Simulation summary

- α-SnSe (Pnma), sheet, 4 layers: rev-vdW-DF2 electron affinity 3.87 eV; vs measured: SnSe (orthorhombic (GeS-type, Pnma)): electron affinity = 4.03 eV ((100) face, photoemission plus optical absorption)